Within PBE, Be2NH (R-3m) is found to have a volume per atom of 7.1 Å^3/atom. Tl₂FeSe₂ (C2/m) was studied in r2SCAN, where its volume per atom equals 29.1 Å^3/atom. orthorhombic lanthanum indate (Pnma) was studied in r2SCAN, where its volume per atom equals 14.1 Å^3/atom. As measured, it has a volume of 13.97 Å³/atom (295 K, diffraction). Within r2SCAN, RhSbTe (Pca2₁) is found to have a volume per atom of 22.4 Å^3/atom. Within PBE, NaCu₂TaS₄ (Ama2) is found to have a volume per atom of 26.1 Å^3/atom. Within r2SCAN+rVV10, Cs₂CdF₄ (I4/mmm) is found to have a volume per atom of 20.6 Å^3/atom. tetragonal beta-bismuth oxide was studied in r2SCAN, where its volume per atom equals 17.4 Å^3/atom. In the lab, it shows a volume of 16.91 Å³/atom (diffraction). Li2PdPb (F-43m) was studied in r2SCAN, where its volume per atom equals 16.9 Å^3/atom. Within r2SCAN, Ba₂Pb₂Pa₂O₁₁ (Amm2) is found to have a volume per atom of 18.3 Å^3/atom. Within r2SCAN, PbTi₂F₁₀ (P1̄) is found to have a volume per atom of 13.6 Å^3/atom. Within r2SCAN, TmTa2Ru4Ga (P4/mmm) is found to have a volume per atom of 15.7 Å^3/atom. Within HSE06, CsYO2 (P63/mmc) is found to have a volume per atom of 18.4 Å^3/atom. KSrNbTcO₆ (P4/nmm) was studied in r2SCAN, where its volume per atom equals 12.6 Å^3/atom. TbPt₂Al (R3̄m) was studied in PBE, where its volume per atom equals 18.2 Å^3/atom. Within r2SCAN, LiAgF₃ (Pnma) is found to have a volume per atom of 13.1 Å^3/atom. manganese(III) sulfate (Mn₂(SO₄)₃) (P2₁2₁2₁) was studied in r2SCAN+U, where its volume per atom equals 13.2 Å^3/atom.